DFT results

beta-tin; optB88-vdW; electronic density of states near the Fermi level (within about 0.2 eV) 0.477 states/eV per atom; mean Fermi speed 12.65 10⁵ m/s
Ba3SeTe2 (P3m1), P3m1 order with 31% unlike pairs; DFT (PBE) (remark: doubtful: it includes the strain energy of another functional's geometry); formation energy from the elements -1.81 eV atom⁻¹
TlGaSe2 (I222); MACE-MPA-0 (machine-learned potential); atomic volume 27.6 Å^3/atom; vs experimental value: TlGaSe2 (I4/mcm): volume 26.01 Å³/atom (diffraction)
KAuS (Cmcm, No. 63); DFT (PBEsol); lowest zone-center optical phonon frequency (negative if imaginary) 40.86 1/cm; relative permittivity ε$_r$ (electronic contribution, averaged over directions) 4.829; orientationally averaged refractive index in the long-wavelength limit 2.197
β-silicon tetrabromide, uniaxial strain ∥ [001]: +0.75%; DFT (LDA); theoretical band gap E$_g$ 3.68 eV
Hf$_2$ZrTiO$_8$ (Pmm2, No. 25), ε$_{biax}$ = +2% in the (001) plane; DFT (PBEsol); atomic volume 19.6 Å^3/atom
Mg$_3$Zn$_2$Cd$_3$Te$_8$ (Pm, No. 6); DFT (r2SCAN); theoretical minimum direct energy gap 1.643 eV
gamma-CuI (F-43m); DFT (PBEsol) (remark: doubtful); total (electronic + ionic) dielectric constant 7.7; vs experimental value: static permittivity 6.5
CoNiCu (C2, No. 5); AM05; atomic volume 10.6 Å^3/atom
Ru6PdNiSi4 (Pm), -1.5% biaxial strain in the (001) plane; DFT (PBE); electronic density of states near the Fermi level (within about 0.4 eV) 0.803 states/eV per atom; elastic strain energy 5.540 meV atom⁻¹; avg. in-plane stress (+ = tension) -4.485 GPa
CrGa$_4$ (C2/m, No. 12), ε$_{biax}$ = -1% in the (001) plane; DFT (PBE); longest Cr–X distance (X = first-shell neighbor) 3.005 Å; strain perpendicular to the (001) plane 0.777 %
VPtTe$_4$ (P2/m, No. 10), uniaxial strain ∥ [100]: -1.6%; PBE+D3(BJ); length of lattice vector a 5.534 Å; b-axis lattice constant 3.848 Å; unit cell dimension c 6.875 Å; theoretical density 8.580 g/cm³; average nearest-neighbor distance ⟨d$_{NN}$⟩ 2.690 Å; smallest first-neighbour distance of tellurium 2.675 Å
Sc$_4$Ga$_3$BN$_8$ (Pm, No. 6); PET-OMat-S (machine-learned potential); formation energy from the elements -0.99 eV atom⁻¹
matlockite PbFCl, ε$_{biax}$ = -1.5% in the (001) plane; DFT (PBE); lowest zone-center optical phonon frequency (negative if imaginary) 39.82 1/cm; relative permittivity ε$_r$ (electronic contribution, averaged over directions) 4.530; orientationally averaged refractive index in the long-wavelength limit 2.128; linear birefringence (e-ray index minus o-ray index) -0.162; vs experimental value: unstrained PbFCl (matlockite, P4/nmm): refractive index 2.1 (at 589 nm)
In$_3$AlPAs$_3$ (P3m1, No. 156); PET-MAD-S 1.6 (machine-learned potential); lowest zone-center optical phonon frequency (negative if imaginary) 41.32 1/cm
RbKCd$_2$F$_6$ (Fm$\bar{3}$m, No. 225); DFT (r2SCAN) (remark: doubtful); m$_h$* (harmonic average over directions) 0.952 m₀